DFT results

Formula, Symmetry, Case, experimental value, Method, Remark, Highest phonon wavenumber at q = 0 (without LO–TO splitting) [cm⁻¹]
Mg2TiGeO6, "R3, no. 146", -, -, MACE-MPA-0 (machine-learned potential), without LO-TO splitting, 684
2H-gallium antimonide, -, -, "GaSb (F-43m): highest zone-centre phonon 226 cm⁻¹ (by Raman scattering, on a bulk sample)", PBE, without LO-TO splitting, 214
Ge2As2S2Te3, Cm, -, -, PET-OMat-S (machine-learned potential), without LO-TO splitting, 330
gallium nitride, -, -, "highest zone-centre phonon 692 cm⁻¹ (300 K, inelastic x-ray scattering)", PBE, without LO-TO splitting, 654
thulium arsenide, "Fm-3m, no. 225", keeping the TmSb lattice, -, PBEsol, without LO-TO splitting, 113
WMoS4, -, "sheet, +3% uniaxial strain in its plane, at right angles to a shortest lattice vector", -, GFN1-xTB (tight binding), without LO-TO splitting, 426
bismuth telluroiodide, -, "nanosheet, in-plane strain: +2%, biaxial", -, PBEsol, without LO-TO splitting, 148
NiAl2, "P-3m1, no. 164", -, -, PET-OMat-S (machine-learned potential), without LO-TO splitting, 364
SnTiO2Se, "Pmm2, no. 25", -, -, SevenNet-0 (machine-learned potential), doubtful: it relaxed to a cell whose proportions differ from the given one's by over 8%; without LO-TO splitting, 830
InSbSeTe2, -, "sheet, +3% biaxial strain in its plane", -, PBE, without LO-TO splitting, 159
nickel monosilicide, "Pmmn, no. 59", [001] axis strained uniaxially by -4.5%, "NiSi (Pnma): highest zone-centre phonon 398 cm⁻¹ (film, Raman scattering at room temperature)", r2SCAN, without LO-TO splitting, 503
PZT 50/50, "P4/mmm, no. 123", under 5 GPa, -, PBE, without LO-TO splitting, 797
CaZn2P2, "P-3m1, no. 164", "(11-20) biaxial strain, ε = +0.75%", -, PBEsol, without LO-TO splitting, 294
HfSiO4, Cmmm, +0.75% uniaxial strain along [001], "unstrained HfSiO4 (I41/amd): highest zone-centre phonon 1022 cm⁻¹ (powder, Raman spectroscopy)", PET-OMat-S (machine-learned potential), without LO-TO splitting, 830
TaNbC2, "R-3m, no. 166", "(0001) biaxial strain, ε = -3%", -, PBE, without LO-TO splitting, 682
magnesium titanate, "Pm-3m, no. 221", -, "MgTiO3 (R-3): highest zone-centre phonon 714 cm⁻¹ (powder, 293 K, Raman spectroscopy)", SCAN, without LO-TO splitting, 653